Computed values

calcium titanium gold germanide (CaTiAu2Ge) [I-4m2, #119] was studied in revTPSS, where its formation energy equals -0.47 eV per atom. TiTa2Mo intermetallic [P4/mmm, #123] was studied in PBEsol, where its resistivity at 300 K equals 28.6 μΩ cm. Within PBEsol, RbInC2O6 [R-3, #148] is found to have a volume of 14.0 Å³ per atom. Within r2SCAN+SOC, tantalum niobium vanadium sulfide (Ta2NbVS8) [Pmm2, #25] is found to have a calculated band gap of 0.00 eV. Within HSE06+D3(BJ), VS2 (vanadium disulfide) [R-3m, #166] (+1.6% biaxial strain in the (0001) plane, other dimensions held) (remark: without LO-TO splitting) is found to have a highest zone-center phonon frequency of 459 cm⁻¹. When unstrained VS2 (P-3m1) is measured, the highest zone-centre phonon is 390 cm⁻¹ (powder, 5 K, far-infrared absorption in a CsI pellet). lanthanum scandium indium nitride (La5ScIn2N2) [I4/mmm, #139] was studied in HSE06 (remark: doubtful: the cell and its end members may not have kept one structure), where its energy of mixing from Sc3InN and La3InN in the Pm-3m structure equals 37.90 meV/atom. LaScGa2 intermetallic [P4/mmm, #123] (+0.5% uniaxial strain along [001]) was studied in HISS, where its lowest optical phonon at the zone centre (negative if imaginary) equals 86.03 cm⁻¹. lanthanum titanium phosphide (LaTiP2) [R-3m, #166] (on the lattice of LaScP2) was studied in LDA, where its calculated band gap equals 0.00 eV. Ir2In3 intermetallic [P-3m1, #164] was studied in LDA, where its volume equals 18.8 Å³ per atom. NiAu2CuSn2 [Immm] was studied in MVS, where its density of states within about 0.2 eV of the Fermi level equals 0.400 states/eV per atom. Within SCAN+rVV10, La3Te2S [P-3m1] (at 2 GPa) is found to have a volume of 29.8 Å³ per atom. Si2CGe [Fmm2] (-2.4% uniaxial strain along [001]) was studied in PBEsol, where its lowest optical phonon at the zone centre (negative if imaginary) equals 143.6 cm⁻¹. mercury beryllium sulfide (HgBe4S5) [I-4m2, #119] was studied in PBEsol, where its mean electron effective mass equals 0.42 electron masses. Sb6GaP4As3 [R3m, #160] (on the lattice of In6GaP4As3) was studied in SevenNet-l3i5 (machine-learned potential), where its lowest optical phonon at the zone centre (negative if imaginary) equals -60.28 cm⁻¹. Within PBEsol, SrAsH [P21/m, #11] (+1.6% biaxial strain in the (010) plane) (remark: without LO-TO splitting) is found to have a highest zone-center phonon frequency of 1874 cm⁻¹. beryllium silver tin selenide (BeAg2SnSe4) [I-4, #82] was studied in r2SCAN+D3(BJ), where its formation energy equals -0.43 eV per atom.